AlYSi (Cmcm, orthorhombic); SevenNet-l3i5 (machine-learned potential); volume per atom: 19.7 Å^3/atom; vs experiment: volume 19.57 Å³/atom (diffraction)
AlInPSb (Pmm2, orthorhombic); PET-OMAD-S+D3(BJ) (machine-learned potential); volume per atom: 26.1 Å^3/atom
MnBe12 (I4/mmm, tetragonal); PBE; volume per atom: 8.2 Å^3/atom
WC-type WN; r2SCAN; volume per atom: 10.3 Å^3/atom; vs experiment: volume 10.23 Å³/atom (diffraction)
Ni2AuAlSb2 (R3m), -1.2% biaxial strain in the (0001) plane; MACE-MPA-0 (machine-learned potential); volume per atom: 18.1 Å^3/atom
α-GeTe; LDA; volume per atom: 26.0 Å^3/atom; vs experiment: GeTe (Fm-3m): volume 26.81 Å³/atom (diffraction)
Cu (Fm-3m), +1% uniaxial strain along [111]; GFN1-xTB (tight binding); volume per atom: 14.0 Å^3/atom; vs experiment: unstrained Cu (Fm-3m): volume 11.81 Å³/atom (diffraction)
In4Cu3 (I4/mmm, tetragonal), +1.5% biaxial strain in the (100) plane; PBEsol; volume per atom: 19.0 Å^3/atom
CsRbCd2F6 (Fm-3m), +1% uniaxial strain along [111]; PW91; volume per atom: 18.6 Å^3/atom
ZrNbSiGe (Pmm2); LDA; volume per atom: 16.7 Å^3/atom
MgNaF3 (Cmcm, orthorhombic); LDA; volume per atom: 10.4 Å^3/atom; vs experiment: MgNaF3 (Pnma): volume 11.23 Å³/atom (225 K, diffraction)
Pb3O4 (P42/mbc, tetragonal), -2% uniaxial strain along [100]; PBEsol; volume per atom: 18.5 Å^3/atom; vs experiment: unstrained Pb3O4 (P42/mbc): volume 18.20 Å³/atom (293 K, diffraction)
Zr5TaC4 (P3m1), at 1.5 GPa; PET-OMAD-S (machine-learned potential); volume per atom: 15.0 Å^3/atom
ZrO2 (P42/nmc); PBE; volume per atom: 11.6 Å^3/atom; vs experiment: volume 11.13 Å³/atom (diffraction)
NiSi2 (I4/mmm, tetragonal); GFN1-xTB (tight binding) (remark: doubtful: it relaxed to a cell whose proportions differ from the given one's by over 8%); volume per atom: 15.3 Å^3/atom; vs experiment: NiSi2 (Fm-3m): volume 13.17 Å³/atom (diffraction)
CuNiCo2 (Pmm2, orthorhombic), -1.2% biaxial strain in the (001) plane; PBEsol; volume per atom: 10.5 Å^3/atom
TiC2 (P6/mmm, hexagonal); PBEsol; volume per atom: 7.7 Å^3/atom
Sc4CdMgSe8 (F-43m, cubic); PET-OMat-S (machine-learned potential); volume per atom: 25.8 Å^3/atom
1T-TaS2 (P-3m1, trigonal); r2SCAN+rVV10; volume per atom: 19.5 Å^3/atom; vs experiment: TaS2 (Fmm2): volume 35.06 Å³/atom (diffraction)
WMo3S8 (Imm2, orthorhombic); optB88-vdW; volume per atom: 18.5 Å^3/atom
Ga3Al3P2As4 (Cm, monoclinic); PET-OMat-S (machine-learned potential); volume per atom: 22.7 Å^3/atom
ScSi2NbO8 (I-4m2), -2.4% biaxial strain in the (110) plane; MACE-MPA-0 (machine-learned potential); volume per atom: 10.6 Å^3/atom
BiLiF6 (R-3, rhombohedral); MACE-MPA-0 (machine-learned potential); volume per atom: 15.4 Å^3/atom; vs experiment: volume 13.55 Å³/atom (diffraction)
HfSiO4 (P-6m2, hexagonal); MACE-MPA-0 (machine-learned potential); volume per atom: 23.4 Å^3/atom; vs experiment: HfSiO4 (I41/amd): volume 10.73 Å³/atom (diffraction)